Ni (Fm-3m) | PBE | elastic modulus C12 158.1 GPa | elastic modulus C44 129.5 GPa | maximum site-projected spin moment 0.628 μ_B | polycrystalline Poisson's ratio ν (Hill average) 0.294 | aggregate compressional wave velocity V_P 5.990 km s⁻¹ | transverse elastic wave velocity in the polycrystal 3.233 km s⁻¹ [lab value: C12 153 GPa (fcc), C44 124.7 GPa (cubic, single crystal, 298 K), ordered moment 0.62 μB (for Ni, neutron scattering), Poisson's ratio 0.3 (fcc, 298 K), longitudinal speed of sound 5.6 km/s (approximate), transverse speed of sound 2990 m/s, or 2.99 km/s (polycrystal, unmagnetized)]